First-principles data

As measured, Au1 Nb3 (Pm-3n) has a volume of 17.56 Å³/atom (diffraction). MS2 gives Au1 Nb3 (P4/mmm) a volume of 17.8 Å³ per atom.